TaSiGe2 (P-4m2, no. 115) / PET-OMat-S (machine-learned potential) / elastic constant C11 77.65 GPa / elastic constant C12 41.81 GPa / elastic constant C13 76.38 GPa / elastic constant C33 140.4 GPa / elastic constant C44 -6.75 GPa
In2F (P-3m1, no. 164) / PBE / formation energy -1.0 eV per atom
Ga2InBAs4 (Pm, no. 6) / PET-OMAD-S (machine-learned potential) / θ_D from elastic constants 317.5 K
ordered SnS1.5Te0.5 (C2, no. 5) / GW (G0W0@PBE) / computed direct band gap 2.493 eV
ordered Ga1.5Al0.5O3 (Cm, no. 8), -2% [010] uniaxial strain / PET-OMat-S+D3(BJ) (machine-learned potential) / strain energy 3.852 meV atom⁻¹ / longitudinal stress in uniaxial tension (+) or compression (−) -5.956 GPa
BiFeTa2O8 (Cm, no. 8), +2% [010] uniaxial strain / PBEsol / volume 13 A^3/atom
Co5Ni3Ge4 (Pmm2) / AM05 / magnetic moment 0.1 μ_B/atom
HfTe5 (Cmcm, no. 63), +2% (010) biaxial strain / SevenNet-0+D3(BJ) (machine-learned potential) / volume 32 A^3/atom; vs observed: unstrained HfTe5 (Cmcm): volume = 32.95 Å³/atom (diffraction)
AuAg9In2 (Cmmm, no. 65), uniaxial [100] strain of +1.6%, laterally clamped / PBEsol (remark: doubtful) / strain energy 2.211 meV atom⁻¹
TaCrN2 (P-6) / PET-OMat-S (machine-learned potential) / elastic constant C44 111.1 GPa
ordered CoGe0.25Si0.75 (R3, no. 146), -3.6% (10-10) biaxial strain / AM05 / computed E_g 0.0 eV
Ti3SiC4 (P-43m, no. 215) / PBEsol (remark: doubtful) / electron effective mass m* 0.76 m₀